Computed values

HSE06 run on TiN finished: formation enthalpy = -1.8 eV per atom [expt.: formation enthalpy = -338 kJ/mol (fcc)]
r2SCAN0 run on Nb₂AlC MAX phase [#194] finished: formation enthalpy = -0.7 eV per atom
B3LYP run on cubic SrTiO₃ finished: formation enthalpy = -3.4 eV per atom [expt.: formation enthalpy = -1671 kJ/mol, or -3.463 eV/atom (298 K, Kubaschewski's thermochemical tables)]
BEEF-vdW, with its ensemble's spread run on Heusler Ni₂MnIn finished: formation enthalpy = -0.1 eV per atom [expt.: formation enthalpy = -98 kJ/mol (give or take 0.021, by direct reaction calorimetry)]
LAK run on LaNi₁₂B₆ [#36] finished: formation enthalpy = -0.3 eV per atom
PBEsol run on Li₂WO₃(TeO₃) [#14] finished: formation enthalpy = -1.9 eV per atom
revPBE+D3 run on B2 TmAu finished: formation enthalpy = -0.9 eV per atom
optB88-vdW run on MnB₄ [#14] finished: formation enthalpy = -0.3 eV per atom
PBE+D3 run on δ-AuSn [P63/mmc] finished: formation enthalpy = -0.2 eV per atom [expt.: formation enthalpy = -30.5 kJ/mol (hexagonal, 298 K)]
PBEsol run on Cs₂CuCl₄ [#62] finished: formation enthalpy = -1.4 eV per atom
r2SCAN+rVV10, corrected for spin-orbit coupling run on SmBiW2O9 [Pnma] finished: formation enthalpy = -2.5 eV per atom
vdW-DF3-opt2 run on AuCu3-type YbIn₃ finished: formation enthalpy = -0.4 eV per atom
HSE06 run on RbSc(SeO3)2 [P63mc] finished: formation enthalpy = -1.8 eV per atom
r2SCAN+D3 run on K₃B₆O₁₀Br [#160] finished: formation enthalpy = -2.6 eV per atom
PBE+D3 run on orthorhombic LaFeO3 [Pnma] finished: formation enthalpy = -2.5 eV per atom [expt.: formation enthalpy = -1351 kJ/mol (compiled experimental thermochemistry)]
vdW-DF-cx run on Cs₂AgBiBr₆ [#225] finished: formation enthalpy = -1.2 eV per atom